DFT results

When TaSnTeS2Se [Cm] is calculated with r2SCAN+rVV10, the average nearest-neighbor distance at the 6-coordinate Ta site is 2.607 Å.

We ran GGA-PBEsol on Ag2NiGeSe4 [I-4] (antiferromagnetic order between adjacent (110) planes) and found that its ρ_calc is 5.997 g/cm³ and its avg. NN distance rNN is 2.374 Å.

When Pt2Ga [P6_3/mmc] is calculated with r²SCAN, the electronic density of states near the Fermi level (within about 0.2 eV) is 0.269 states/eV per atom.

When NiPtSi4 [P2_12_12] (in the NiPtGe4 lattice) is calculated with MACE-MPA-0 (machine-learned potential), the G_Hill is 48.21 GPa, the modulus of elasticity (Hill average) is 120.8 GPa, the ν_VRH is 0.253, the polycrystalline P-wave velocity is 4.956 km s⁻¹, the polycrystalline transverse sound velocity is 2.850 km s⁻¹ and the Debye temperature from elastic constants is 366.0 K.

We ran r2SCANh on SrCaO2 [R-3m] (+2% biaxial strain in the (0001) plane, other dimensions held) and found that its calculated minimum direct band gap is 4.971 eV.

We ran GGA-PBEsol on Hf2ZrGeO8 [I-42m] and found that its volume per atom is 11 Å³ per atom.

When Co2Ag [I4/mmm] is calculated with GGA-PBEsol, the volume per atom is 13 Å³ per atom.

When monoclinic HfO2 [P2_1/c] (biaxially strained by -0.75% in the (001) plane) is calculated with GW (G0W0@PBE), the calculated minimum direct band gap is 5.756 eV. In the lab, unstrained HfO2 (monoclinic, P21/c) shows a smallest direct gap of 5.61 eV (powder, 300 K, diffuse reflectance).

When Ti2Al3Ir3 [R-3m] is calculated with PET-OMat-S (machine-learned potential), the bulk modulus is 169 GPa.

When NaSbSe2 [C2/c] is calculated with PBEsol+D3 (remark: doubtful: the gap is so narrow that the bands may be crossed or inverted), the calculated energy band gap is 0.0 eV. In the lab, NaSbSe2 (Fm-3m) shows a band gap of 1.3 eV (298 K, approximate).

We ran MACE-MPA-0 (machine-learned potential) on Ni2B [P6_3/mmc] and found that its lowest zone-center optical phonon frequency (negative if imaginary) is 74.14 cm^-1.

When SrB2S4 [R-3] (+3% (0001) biaxial strain, out-of-plane dimension fixed) is calculated with HSE, the calculated energy band gap is 4.1 eV.